Calculated properties

With DFT-r2SCAN, we obtain for Al3Cu8Ni in I-4m2, #119 a calculated E_gap of 0.00 eV. Calculations on ordered Ta0.5Nb0.5P in Pc, #7 (-2% (001) biaxial strain) with DFT-PBEsol (remark: without LO-TO splitting) yield a highest phonon wavenumber at q = 0 (without LO–TO splitting) of 435 cm⁻¹. With PBE+D3(BJ), we obtain for S in P3121, #152 an average volume per atom of 23.5 Å3/atom. Measurements on S (Fddd) find a volume of 25.32 Å³/atom (diffraction). With DFT-PBE, we obtain for Ti2PbSrO6 in Fm-3m, #225 a bulk modulus K of 172 GPa. Calculations on BaSrHf2O6 in P4/mmm (-1% uniaxial strain along [010]) with SevenNet-0 (machine-learned potential) yield an average volume per atom of 14.4 Å3/atom. Calculations on GeZrO4 in P21/m, #11 with HSE06@PBE yield a calculated E_gap of 5.49 eV. With PBE+U, we obtain for BaMn3Fe4O12 in C2/m a formation energy of -1.91 eV per atom. Calculations on Cs2Pb2Br3Cl3 in R-3m (+2% biaxial strain in the (0001) plane) with DFT-PBEsol yield a total energy per atom referenced to zero strain of 1.895 meV/atom and an average in-plane normal stress (+ tensile, − compressive) of 0.442 GPa. With DFT-PBEsol, we obtain for RhBaSrO4 in I4mm, #107 (at the lattice parameters of SrPbRhO4) (remark: doubtful) a density of states N(E) averaged over approximately EF ± 0.2 eV of 0.587 states/eV per atom, a spin polarisation in the vicinity of the Fermi level of -11.31 % and a maximum local spin moment of 0.230 μB. With DFT (LDA), we obtain for PtPdAu2 in P2/m (remark: doubtful: it includes the strain energy of another functional's geometry) a formation energy of 0.00 eV per atom. With DFT (LDA), we obtain for PbRbI2Br in P4/mmm, #123 (at p = 1 GPa) an electron effective mass m* of 0.15 m0. With WC, we obtain for rock salt PbTe an average volume per atom of 33.3 Å3/atom. Experiment gives it a volume of 33.73 Å³/atom (diffraction). With DFT-r2SCAN, we obtain for LaYLu2O6 in P4/mmm a density ρ of 7.532 g/cm³, an average distance from each atom to its closest neighbor of 2.268 Å, a lattice parameter along the a axis of 4.204 Å, a unit cell dimension c of 8.405 Å and an average of the 6 shortest interatomic distances from the Lu site of 2.102 Å. Calculations on ZrHfCSe in R3m, #160 (-1.2% (0001) biaxial strain) with DFT-PBE (remark: doubtful: the smearing may have much effect on the result) yield a density of states at the Fermi energy of 0.298 states/eV per atom. With optB88-vdW, we obtain for MgSnO2 in P4mm, #99 an electron effective mass m* of 0.52 m0. Calculations on thortveitite-type In2Ge2O7 (at p = 6 GPa) with rSCAN yield an electron effective mass m* of 0.27 m0. Calculations on a sheet of TiSnSe4 (+1.5% biaxial strain in its plane) with DFT-r2SCAN (remark: doubtful) yield a density of states N(E) averaged over approximately EF ± 0.2 eV of 0.197 states/eV per atom. With PET-MAD-S 1.6 (machine-learned potential), we obtain for Mo3ZrN4 in P-6m2, #187 (6% unlike-species pairs, P3m1 ordering) a formation energy of -0.72 eV per atom. Calculations on Sb2S2Te in I4/mmm, #139 with PET-MAD-S 1.6 (machine-learned potential) yield a lowest ω_opt(Γ) (< 0 if imaginary) of -71.25 cm⁻¹. Calculations on HfGe2SiO8 in Cmm2, #35 with DFT-r2SCAN yield a calculated E_gap of 3.11 eV. With rev-vdW-DF2, we obtain for Mo4S5SeTe2 in Cm (-1.5% biaxial strain in the (100) plane) a total energy per atom referenced to zero strain of 6.386 meV/atom and an average in-plane normal stress (+ tensile, − compressive) of -3.367 GPa. With DFT-PBEsol, we obtain for AlNi2W in Fm-3m, #225 (at p = 4 GPa) a lattice parameter along the a axis of 5.817 Å, a density ρ of 11.08 g/cm³, an average distance from each atom to its closest neighbor of 2.519 Å, a shortest bond length from W to its first coordination sphere of 2.519 Å, a first-shell W bond distance (max.) of 2.519 Å and a ΔV/V0 of -1.650 %. Calculations on Ni2Cu2N in P4/mmm (+1.6% uniaxial strain along [110]) with DFT-PBEsol yield a mean strain normal to the load axis of -0.565 %. Calculations on Sn3Y in Fm-3m, #225 with PW91 (remark: without LO-TO splitting) yield a highest phonon wavenumber at q = 0 (without LO–TO splitting) of 98 cm⁻¹.